Calculated properties

Calculations on Pb on the Ta site in Ta$_4$N$_5$ (space group I4/m) (1 in 16) with r2SCAN yield a cell length a of 6.983 Å, a c of 4.285 Å, a mean dopant-site bond length (CN = 6) of 2.387 Å and a ΔV$_{atom}$/V$_{atom}$ of 3.933 %.
Calculations on the (11-20) surface of KGdS2 (space group R-3m) (8.1 Å film) with PBEsol yield an electron affinity χ of 2.89 eV.
Calculations on a neutral native Au interstitial in CoAuIn$_3$ (space group P3m1) (30-atom cell, from the pure elements) with HSE06 (remark: doubtful: it includes the strain energy of another functional's geometry) yield a defect formation enthalpy ΔH$_f$ of 1.15 eV.
With PET-OMat-S (machine-learned potential), we obtain for Co on the Fe site in FePd$_3$ (space group P6$_3$/mmc) (1 in 6) a substitution energy E$_{sub}$ of 0.59 eV.
Calculations on β-trisilicon tetranitride (space group P6$_3$/m) with mBJ yield a calculated largest E$_g$ near the Fermi energy of 5.811 eV and a calculated gap between the highest occupied and lowest unoccupied levels of 5.811 eV. Measurements on Si3N4 (cubic spinel, Fd-3m) find a band gap of 4.8 eV (powder, soft X-ray absorption and emission spectroscopy).
With r²SCAN+D3(BJ), we obtain for Se on the Te site (next to 3 Sb) in BiSb$_2$Te$_3$ (space group P$\bar{3}$m1) (1 in 24) a calculated gap between the highest occupied and lowest unoccupied levels of 0.058 eV.
With PBEsol, we obtain for NdIrInAl$_3$Ga (space group Fmmm) (remark: not the ground state) a D$_{calc}$ of 7.495 g cm⁻³, an average distance from each atom to its closest neighbor of 2.693 Å, a cell length a of 8.756 Å, a b of 8.762 Å, a c of 13.91 Å and an average bond length from Ga to its 3 closest atoms of 2.606 Å.
Calculations on the (010) surface of disodium peroxide (NaO) (space group Immm) (12.1 Å film) with vdW-DF-C09 yield a calculated VBM–CBM gap of 1.28 eV.
Calculations on Ba2NF (space group R-3m) with HSE03 yield a calculated direct band gap of 1.697 eV.
Calculations on a sheet of Sn2SSe3 (space group P-1) (2 layers) with PET-OMat-S+D3(BJ) (machine-learned potential) yield a cleavage energy E$_{cl}$ of 0.38 J/m2.
With LDA, we obtain for Cr substituting for Nb in 2H-NbSe2 (space group P63/mmc) (1 in 8) a density of states within about 0.4 eV of the Fermi energy of 0.653 states/eV per atom, a spin polarization near the Fermi level of -9.71 %, a net spin magnetization integrated over the cell of 2.215 Bohr magnetons and a maximum local spin moment of 1.918 Bohr magnetons.
Calculations on a (100) film of BaMgAsF (about 11 Å thick (on the ordered crystal's own axes), with P for the outermost As) with HSE06 yield an electron affinity χ of 2.04 eV.